Simulation summary

Na2CuF4 (space group P21/c)
functional: r2SCAN+U
volume per atom: 12.0 Å³/atom
experiment: volume 12.26 Å³/atom (diffraction)

Ga4Sb3As (space group P-43m)
functional: r2SCAN+rVV10
volume per atom: 26.9 Å³/atom

CaLaAu₄ (space group I4̄m2, no. 119)
functional: r2SCAN meta-GGA
spectral extent of optical hyperbolicity: 0.00 eV
mean imaginary part of the interband dielectric function from 800 to 2500 nm: 38

Sc₂PdCuAl₄ (space group Amm2, no. 38)
functional: r2SCAN meta-GGA
ρλ figure of merit along the worst transport axis: 49.0 ×10⁻¹⁶ Ω m²